trigonal AuAg2 (P-3m1), In-on-Ag substitution, 5.56% In
functional: DFT (PBEsol)
remark: doubtful: the k-mesh, or the interpolation on it, may be too coarse
average DOS within approximately ±0.4 eV of the Fermi level: 0.240 states/eV per atom

tetragonal ZrTi2N3 (I4/mmm)
functional: PET-MAD-S 1.6 (machine-learned potential)
volume per atom: 10.6 Å³ per atom

zinc-blende GaP(110) slab, 7.7 Å film
functional: HSE06@PBE
electron affinity χ: 3.93 eV
measured: electron affinity 3.45 eV (single crystal, (110) face, cleaved surface, approximate preliminary value, photoemission)

In2CN (R-3m)
functional: r2SCAN meta-GGA
average DOS within approximately ±0.4 eV of the Fermi level: 0.383 states/eV per atom

monoclinic HfTi (C2/m)
functional: DFT (PBE)
remark: doubtful: it includes the strain energy of another functional's geometry
heat of formation: 0.05 eV atom⁻¹

TaNb4Ru5 (C2/m), (100) surface, 13.2 Å film
functional: r2SCAN meta-GGA
E_vac − EF: 3.95 eV

monoclinic AlGaP2 (Cm)
functional: DFT (PBE)
remark: doubtful: it includes the strain energy of another functional's geometry
heat of formation: -0.51 eV atom⁻¹

β-tin-type InSb(100) slab (I-4m2), 5.8 Å film
functional: DFT (PBE)
E_vac − EF: 4.41 eV
measured: InSb (F-43m): work function 4.62 eV

rhombohedral BiI3, freestanding sheet, 1 layer
functional: HSE06+D3(BJ)
remark: doubtful: the k-points may have missed a band edge, or a crossing of bands
ionization energy: 7.09 eV
measured: BiI3 (R-3): ionisation energy 6 eV (film, ultraviolet photoelectron spectroscopy)

tetragonal NiPb3P4 (I-42m)
functional: MACE-MPA-0 (machine-learned potential)
heat of formation: 0.12 eV atom⁻¹

Bi2Sb2S3Te3, Ti-on-Sb substitution (6-fold site) in a sheet, 1 in 4
functional: WC
remark: doubtful
electron affinity χ: 4.87 eV

monoclinic Al4In2P2As3Sb (Cm)
functional: DFT (PBE)
remark: doubtful: it includes the strain energy of another functional's geometry
enthalpy of mixing ΔH_mix from the Cm end members In6P2As3Sb and Al6P2As3Sb: 12.04 meV/atom

rock-salt PbTe (Fm-3m), (001) surface, 13.1 Å film
functional: HSE06 hybrid DFT
ionization energy: 4.99 eV
measured: PbTe (Fm-3m): ionisation energy 5 eV (sum of gap and electron affinity)

orthorhombic TaNbN2 (Pmm2)
functional: DFT (PBEsol)
bulk modulus: 351 GPa

monoclinic GaAl4P5 (Cm), neutral P vacancy (site 2 of 5), 30-atom cell
functional: PBE0
calculated widest band gap in the vicinity of the Fermi level: 1.242 eV
calculated energy separation between the highest filled and lowest empty states: 1.153 eV
net spin magnetisation per cell: 1 μB
largest on-site spin moment: 0.172 μB

tetragonal TiCuAl4 (I4/mmm), Ge-on-Al substitution, 25% Ge
functional: r2SCAN+rVV10
remark: doubtful
average DOS within approximately ±0.4 eV of the Fermi level: 0.393 states/eV per atom